With PBE+D3(BJ), we obtain for the (100) surface of Cd$_3$SeTe$_2$ (space group I-4m2) (9.0 Å thick) an EA of 3.97 eV. Calculations on a (001) film of Na$_2$CuInP$_2$ (~7 Å thick, outermost Na replaced by Li) with LDA yield a valence band maximum below the vacuum level of 3.46 eV. With PBEsol, we obtain for the (11-20) surface of Zr4AlPb (space group P-6m2) (7.5 Å film) a ⟨d$_{NN}$⟩ of 2.875 Å, a z$_{max}$ − z$_{min}$ of the slab's atomic positions of 5.901 Å and a shortest nearest-neighbor distance of 2.789 Å. Calculations on the (110) surface of TiCoCu2 (space group Pmmm) (4.3 Å film) with PBE (remark: doubtful) yield a DOS near E$_F$ (about ±0.2 eV) of 1.143 states/eV per atom, a spin polarization ratio near the Fermi energy of 9.75 % and a maximum spin magnetic moment on a single atom of 0.135 μB. Calculations on zinc-blende ZnSe with PET-OMAD-S (machine-learned potential) yield a mean atomic volume of 22.4 Å³/atom. Experimentally, it has a volume of 22.76 Å³/atom (diffraction). Calculations on Zr substituting for Hf in Hf2S (space group P63/mmc) (under -0.8% of biaxial strain in the (0001) plane, 25% Zr) with PBE yield a cell length a of 3.359 Å, a length of lattice vector c of 11.92 Å, a mean distance between the dopant and its 3 nearest neighbours of 2.643 Å and a change in average atomic volume of 0.599 %. Calculations on the (11-20) surface of Zn$_5$S$_4$Se (space group R3m) (5.8 Å thick) with PBE yield a γ$_{surf}$ of 0.41 J/m². Calculations on the (11-20) surface of HgZnS$_2$ (space group P3m1) (7.9 Å thick) with PBEsol yield a ⟨d$_{NN}$⟩ of 2.331 Å, a z$_{max}$ − z$_{min}$ of the slab's atomic positions of 6.612 Å and a shortest nearest-neighbor distance of 2.246 Å.